At the r²SCANh level, Na2YAgI2Br4 in P1 shows a calculated electronic band gap of 4.21 eV. At the r²SCAN+D3(BJ)-ATM level, ordered Cs0.2K0.4Rb0.4F in C2/m (uniaxial [001] strain of -2%) shows a calculated electronic band gap of 6.52 eV. According to GW (G₀W₀@HSE06), Na3Hg2In3Te8 in P-4 has a calculated electronic band gap of 1.55 eV. According to GW (G₀W₀@r²SCAN), Ga4C3 in R-3m ((0001) biaxial strain, ε = -1.6%) has a calculated electronic band gap of 0.84 eV. Experiment gives ZnTiO3 (R-3) a band gap of 3.1 eV. According to r²SCAN+D3(BJ)-ATM, LiNbO3-type ZnTiO3 in R3c has a calculated electronic band gap of 3.28 eV. At the AM05 level, HgSnSe in P3m1 shows a calculated electronic band gap of 0.00 eV. At the DFT-PBEsol level, CaZn2WO6 in R3 shows a calculated electronic band gap of 2.87 eV. At the DFT-HSE06 level, Sn2ZrF8 in C2/m ((001) biaxial strain, ε = +2.4%) shows a calculated electronic band gap of 5.15 eV. At the AM05 level, K2MgGeSe4 in I-42m (+3.6% biaxial strain in the (110) plane) shows a calculated electronic band gap of 1.90 eV. At the DFT-HSE06 level, Tl2In3P3S3 in Pm shows a calculated electronic band gap of 1.19 eV. At the DFT-HSE06 level, ordered LaSc0.5In0.5N2 in P4/mmm (lattice parameters set to Y2ScInN4 values) shows a calculated electronic band gap of 0.00 eV. Experimentally, Sn0.25Ge0.75S (Pnma) has a band gap of 1.4 eV (nanostructure, diffuse reflectance). According to r²SCAN+rVV10, ordered Sn0.25Ge0.75S in Pm ((001) biaxial strain, ε = +2.4%) has a calculated electronic band gap of 1.41 eV.